We ran BLYP on Ga_Ti in Sr2HfTiO6 in I4/m, no. 87 (1 in every 4 substituted) (remark: doubtful: the moment doesn't fit the electron count, so bands are partly filled on this k-mesh) and found that its net spin moment of the cell is 0.529 μB and its largest spin moment on one atom is 0.044 μB.
We ran LDA on a (001) slab of rock-salt PbS in Fm-3m, no. 225 (t_film = 8.8 Å) and found that its mean distance to the nearest neighbour is 2.831 Å, its distance between the film's outermost nuclei is 5.679 Å and its shortest distance between two atoms is 2.823 Å.
When a (110) slab of ZnTe in F-43m, no. 216 (t_film = 17.5 Å) is calculated with PBEsol (remark: doubtful: it includes the strain energy of another functional's geometry), the surface energy is 0.41 J/m2. When it is measured, the surface energy is 0.56 J/m² ((110) face, fracture energy, fracture experiments).
We ran revPBE+D3 on an atomically thin sheet of Sb2Te3 in R-3m, no. 166 (2 layers thick) and found that its cleavage energy is 0.44 J/m2.
We ran HSE06 on a (001) slab of TiGeO4 in P-42_1m, no. 113 (t_film = 17.6 Å) and found that its electron affinity is 3.59 eV.
We ran PBE on neutral Va_K in KNa2AuO2 in Pnnm, no. 58 (24-atom supercell) and found that its largest spin moment on one atom is 0.117 μB.
We ran r2SCAN on a (100) film of HfSi (about 10 Å thick, with Ti for the outermost Hf) and found that its work function is 3.07 eV.
When a (100) slab of LaScSb in I4/mmm, no. 139 (t_film = 6.7 Å) is calculated with PBE, the density of states within about 0.2 eV of the Fermi level is 1.423 states/eV per atom.
When rock-salt LaAs is calculated with r2SCAN, the formation energy is -1.85 eV/atom. In experiments on LaAs (Fm-3m), the formation enthalpy is -73 kcal/mol (NaCl structure).
When Ca3SSe2 in P-6m2, no. 187 is calculated with r2SCAN+rVV10, the mean electron effective mass is 0.57 m_e.
When the (100) surface of FeAlF5 in Immm (9.0 Å film) is calculated with PBEsol, the mean distance to the nearest neighbour is 1.819 Å, the distance between the film's outermost nuclei is 7.765 Å and the shortest distance between two atoms is 1.729 Å.
When an atomically thin sheet of BiSb3Te6 in Cm, no. 8 (2 layers thick) is calculated with PBE+D3(BJ), the ionization energy is 4.74 eV.
We ran RPBE+D3 on an atomically thin sheet of GaS in P6_3mc, no. 186 (3 layers thick) and found that its electron affinity is 3.57 eV.
We ran LDA on a sheet of BN in P-6m2 (2 layers) (remark: doubtful) and found that its ionization energy is 6.14 eV.
When a (11-20) slab of CuPt-ordered InAlP2 (t_film = 4.0 Å) is calculated with PBEsol (remark: doubtful: it includes the strain energy of another functional's geometry), the surface energy is 0.65 J/m2.
We ran HSE06 on an atomically thin sheet of WSSe in P-3m1, no. 164 (2 layers thick) and found that its theoretical band gap is 1.63 eV. In experiments on WSSe (P3m1), the optical gap is 1.84 eV (film, 1 layer, photoluminescence band centre).